Calculations on ordered Ba0.875Ca0.125HfO3 [Pm-3m] with SevenNet-l3i5+D3(BJ) (machine-learned potential) (remark: without LO-TO splitting) yield a highest phonon wavenumber at q = 0 (without LO–TO splitting) of 818 1/cm.
Calculations on B2 CoFe with DFT (PBE) (remark: without LO-TO splitting) yield a highest phonon wavenumber at q = 0 (without LO–TO splitting) of 240 1/cm.
With DFT (PBEsol), we obtain for In2PAs [P-4m2] (+2.4% biaxial strain in the (001) plane, other dimensions held) (remark: without LO-TO splitting) a highest phonon wavenumber at q = 0 (without LO–TO splitting) of 274 1/cm.
With DFT (PBEsol), we obtain for Ba3NSb [Pm-3m] (on the lattice of Sr3NSb) (remark: without LO-TO splitting) a highest phonon wavenumber at q = 0 (without LO–TO splitting) of 160 1/cm.
With r2SCAN meta-GGA, we obtain for Ga2BAs3 [P3m1] ((0001) in-plane biaxial strain of -1%) (remark: without LO-TO splitting) a highest phonon wavenumber at q = 0 (without LO–TO splitting) of 645 1/cm.
In experiments on unstrained TiO2 (rutile, P42/mnm), the highest zone-centre phonon is 826 cm⁻¹ (single crystal, B2g mode). Calculations on rutile (TiO2) (+1% (001) biaxial strain, out-of-plane dimension fixed) with r2SCAN meta-GGA (remark: without LO-TO splitting) yield a highest phonon wavenumber at q = 0 (without LO–TO splitting) of 787 1/cm.
Calculations on MgCdZnO3 [Cm] (+4.5% shear strain between [010] and [001]) with DFT (PBEsol) (remark: without LO-TO splitting) yield a highest phonon wavenumber at q = 0 (without LO–TO splitting) of 531 1/cm.
Calculations on NbN [I4_1md] ((001) in-plane biaxial strain of -2.25%) with DFT (PBE) (remark: without LO-TO splitting) yield a highest phonon wavenumber at q = 0 (without LO–TO splitting) of 584 1/cm.
With PET-OMat-S (machine-learned potential), we obtain for CoRuNi2Ge4 [Pm] (remark: without LO-TO splitting) a highest phonon wavenumber at q = 0 (without LO–TO splitting) of 279 1/cm.
In the lab, InN (F-43m) shows a highest zone-centre phonon of 457 cm⁻¹ (film, Raman scattering). Calculations on wurtzite InN [P63mc] with SevenNet-0 (machine-learned potential) (remark: without LO-TO splitting) yield a highest phonon wavenumber at q = 0 (without LO–TO splitting) of 532 1/cm.
With MACE-MPA-0 (machine-learned potential), we obtain for ordered Cd0.4Mg0.6S0.6Se0.4 [R3m] (remark: without LO-TO splitting) a highest phonon wavenumber at q = 0 (without LO–TO splitting) of 356 1/cm.
With PET-OMat-S+D3(BJ) (machine-learned potential), we obtain for ScOCl [P4/nmm] (remark: doubtful: it relaxed to a cell whose proportions differ from the given one's by over 8%; without LO-TO splitting) a highest phonon wavenumber at q = 0 (without LO–TO splitting) of 608 1/cm.
Calculations on ordered Hf0.5Zr0.5N [P4/mmm] with DFT (PBEsol) (remark: without LO-TO splitting) yield a highest phonon wavenumber at q = 0 (without LO–TO splitting) of 526 1/cm.
Calculations on Ca2SbCl [P3m1] with PET-OMat-S (machine-learned potential) (remark: without LO-TO splitting) yield a highest phonon wavenumber at q = 0 (without LO–TO splitting) of 230 1/cm.
When AlN (F-43m) is measured, the highest zone-centre phonon is 646 cm⁻¹ (film, infrared spectroscopic ellipsometry). With revTPSS, we obtain for AlN [P63/mmc] (+1.5% uniaxial strain along [11-20]) (remark: without LO-TO splitting) a highest phonon wavenumber at q = 0 (without LO–TO splitting) of 780 1/cm.
With DFT-LDA, we obtain for Tl2TeCl6 [Fm-3m] (remark: without LO-TO splitting) a highest phonon wavenumber at q = 0 (without LO–TO splitting) of 311 1/cm.
With PET-OMat-S (machine-learned potential), we obtain for CsCl-type CsAu [Pm-3m] (remark: without LO-TO splitting) a highest phonon wavenumber at q = 0 (without LO–TO splitting) of 48 1/cm.
With SevenNet-0 (machine-learned potential), we obtain for SrNbPS6 [P312] (remark: without LO-TO splitting) a highest phonon wavenumber at q = 0 (without LO–TO splitting) of 356 1/cm.
With DFT (PBE), we obtain for Pb2SSe [R-3m] (+1.5% biaxial strain in the (0001) plane, other dimensions held) (remark: without LO-TO splitting) a highest phonon wavenumber at q = 0 (without LO–TO splitting) of 174 1/cm.
Calculations on CaMg4Sc [P-6m2] with PET-OMat-S (machine-learned potential) (remark: without LO-TO splitting) yield a highest phonon wavenumber at q = 0 (without LO–TO splitting) of 330 1/cm.
Calculations on ordered In0.5Ga0.5As [P3m1] with PET-OMat-S (machine-learned potential) (remark: without LO-TO splitting) yield a highest phonon wavenumber at q = 0 (without LO–TO splitting) of 229 1/cm.
In the lab, unstrained Li2O (antifluorite, Fm-3m) shows a highest zone-centre phonon of 520 cm⁻¹ (powder, Raman spectroscopy). Calculations on antifluorite Li2O ((110) in-plane biaxial strain of +1.2%) with PBE+D3 (remark: without LO-TO splitting) yield a highest phonon wavenumber at q = 0 (without LO–TO splitting) of 562 1/cm.
Calculations on a sheet of PtS2 with SevenNet-l3i5 (machine-learned potential) (remark: without LO-TO splitting) yield a highest phonon wavenumber at q = 0 (without LO–TO splitting) of 306 1/cm.
With PBE+D3(BJ), we obtain for HfSnS4 [P-3m1] (at p = 1 GPa) (remark: without LO-TO splitting) a highest phonon wavenumber at q = 0 (without LO–TO splitting) of 360 1/cm.
With DFT (PBEsol), we obtain for MgPb [Pmma] (+3% biaxial strain in the (001) plane, other dimensions held) (remark: without LO-TO splitting) a highest phonon wavenumber at q = 0 (without LO–TO splitting) of 155 1/cm.
Measurements on unstrained GeTe (rhombohedral ferroelectric, R3m) find a highest zone-centre phonon of 127 cm⁻¹ (Raman scattering). With PET-MAD-S 1.6 (machine-learned potential), we obtain for rhombohedral GeTe (ε = +1.5% along [11-20], all other strain components zero) (remark: without LO-TO splitting) a highest phonon wavenumber at q = 0 (without LO–TO splitting) of 148 1/cm.
Experiment gives Ge0.25Si0.75 (diamond-type random alloy, Fd-3m) a highest zone-centre phonon of 502 cm⁻¹ (film, 300 K, Raman scattering). With Tersoff (force field), we obtain for ordered Ge0.25Si0.75 [P3m1] ([0001] axis strained uniaxially by -1.6%) (remark: without LO-TO splitting) a highest phonon wavenumber at q = 0 (without LO–TO splitting) of 523 1/cm.
Calculations on ordered SrZr0.5Ti0.5O3 [Amm2] (initial space group Amm2) with rigid-ion Morse (force field) (remark: doubtful; without LO-TO splitting) yield a highest phonon wavenumber at q = 0 (without LO–TO splitting) of 963 1/cm.
Calculations on L12 Fe3Ge with SevenNet-l3i5 (machine-learned potential) (remark: without LO-TO splitting) yield a highest phonon wavenumber at q = 0 (without LO–TO splitting) of 197 1/cm.
Calculations on AlSbO2Se2 [Cmmm] with PET-OMat-S (machine-learned potential) (remark: without LO-TO splitting) yield a highest phonon wavenumber at q = 0 (without LO–TO splitting) of 749 1/cm.
With MACE-MPA-0 (machine-learned potential), we obtain for La2MoSbSe2 [P-4m2] (remark: without LO-TO splitting) a highest phonon wavenumber at q = 0 (without LO–TO splitting) of 151 1/cm.
Calculations on ordered W0.5Mo0.5SSe [P-6m2] (at p = 2 GPa) with SevenNet-l3i5+D3(BJ) (machine-learned potential) (remark: without LO-TO splitting) yield a highest phonon wavenumber at q = 0 (without LO–TO splitting) of 453 1/cm.